Calculated properties

- monoclinic LiNb3O8 (C2/c): PBEsol static permittivity 31.6 [lab value: LiNb3O8 (P21/c): static permittivity 34 (ceramic, at microwave frequency)]
- hexagonal RbScTe2 (P63/mmc), +0.8% biaxial strain in the (0001) plane: r2SCAN static permittivity 14.0
- monoclinic ordered KAlSe1.5Te0.5 (C2): r2SCAN static permittivity 8.7
- orthorhombic YIn2GaN4 (Pmm2): PBEsol (remark: doubtful) static permittivity 13.1
- rhombohedral Hf3Ge3N8 (R-3m): PBEsol static permittivity 26.1
- Li2O (Fm-3m): r²SCAN+D3(BJ)-ATM static permittivity 6.8 [lab value: static permittivity 8.06 (by infrared reflectivity, on a single crystal)]
- monoclinic Na4AuIBrCl (P2/m), -1.6% uniaxial strain along [001]: PBEsol static permittivity 7.6
- tetragonal K2NaLuF6 (I4/m), on the lattice of Rb2NaLuF6: r2SCAN static permittivity 13.1
- trigonal Rb2AgRhH6 (P-3m1), -4.5% biaxial strain in the (0001) plane, other dimensions held: r²SCAN+D3(BJ)-ATM static permittivity 7.4
- LiTlSSe (I212121): PBEsol (remark: doubtful) static permittivity 12.6
- rhombohedral CaZn2TeO6 (R3): r2SCAN static permittivity 15.6
- monoclinic RbNa2Sc3Se6 (Cm): PBEsol static permittivity 17.9
- tetragonal Rb2TeO2F4 (I4/m): PBEsol static permittivity 5.6
- chalcopyrite-type ZnGeP2, +1% biaxial strain in the (110) plane, other dimensions held: PBEsol (remark: doubtful) static permittivity 14.2 [lab value: unstrained ZnGeP2 (chalcopyrite, I-42d): static permittivity 11.48]
- rhombohedral Mg3Al2O6 (R3m): r2SCAN static permittivity 9.7
- monoclinic PbZn4Te2Se3 (Cm): r2SCAN static permittivity 11.6
- cubic Cs2SiH6 (Fm-3m): r2SCAN static permittivity 5.9
- YLuTaAsO8 (I-4m2): PBEsol static permittivity 11.4
- tetragonal BeZnSnSiP4 (I-4): r2SCAN static permittivity 11.5
- Rb2CaPbO4 (P2/m): r2SCAN static permittivity 13.1
- SrCaTi2O6 (Pmc21): r2SCAN static permittivity 217.9 [lab value: Sr0.5Ca0.5TiO3 (alloy): static permittivity 236 (ceramic, at 1.2 GHz)]
- tetragonal Sr4SbBiO (I4mm): r2SCAN (remark: doubtful: two programs disagree under PBEsol) static permittivity 17.7
- rhombohedral ZnIn2SnO6 (R3): r2SCAN static permittivity 13.3
- scheelite-type YVO4 (I41/a), +2% uniaxial strain along [001], other dimensions held: r2SCAN static permittivity 16.2 [lab value: unstrained YVO4 (I41/amd): static permittivity 9.9 (polycrystal, microwave dielectric measurement)]